DFT results

Calculations on CO₈Si₃ (space group P3m1) with LDA yield a mean atomic volume of 14.9 Å³ per atom.

Calculations on trigonal Bi₂Pt (space group P31m) with SevenNet-0 (machine-learned potential) yield a mean atomic volume of 27.3 Å³ per atom. In the lab, Bi2Pt (Pa-3) shows a volume of 25.08 Å³/atom (diffraction).

Calculations on Ge₇Si (space group C2/m) (-0.5% biaxial strain in the (001) plane) with HSE06@PBE yield a theoretical smallest valence-to-conduction band gap at the same k-point of 0.706 eV.

Calculations on titanium tantalum niobium nitride (TiTaNbN₃) (space group C2/m) with PET-MAD-S 1.6 (machine-learned potential) yield a maximum zone-centre vibrational frequency of the computational cell of 594.0 cm-1 and an energy relative to the ordered Imm2 structure of -0.935 meV per atom.